DFT results

Nb4Ni5O15 (P-3) by HSE06 hybrid DFT => average volume per atom 10.6 Å³/atom
CaTi6VN8 (Fm-3m) by r2SCAN meta-GGA => average volume per atom 9.8 Å³/atom
Ir3O14Pb4Pt (R-3m) by DFT (PBEsol) => average volume per atom 12.3 Å³/atom
NaYbAlH2F4 (P321) by r2SCAN meta-GGA => average volume per atom 12.8 Å³/atom
K2Se4SiZn (I-42m) by r2SCAN meta-GGA => average volume per atom 25.9 Å³/atom
ZnTa2O6 (R3) by DFT (PBEsol) => average volume per atom 12.1 Å³/atom; vs expt.: ZnTa2O6 (Pbcn): volume = 11.32 Å³/atom (diffraction)
CaN2Ti (Pmmn) by r2SCAN meta-GGA => average volume per atom 13.3 Å³/atom; vs expt.: volume = 13.41 Å³/atom (293 K, diffraction)
LaAgBi22Al8O48 (Pm) by r2SCANh => average volume per atom 15.1 Å³/atom
Mg5SSe3Te (P1) by r2SCAN meta-GGA => average volume per atom 26.8 Å³/atom
Mg2Cr8Pd9Pt4Ag (P4/mmm) by r2SCAN meta-GGA => average volume per atom 14.8 Å³/atom
CaCsGaTe3 (Cmcm) by HSE06+D3 => average volume per atom 35.0 Å³/atom
Ho2MgRu2Si3 (Cmcm) by r2SCAN meta-GGA => average volume per atom 18.1 Å³/atom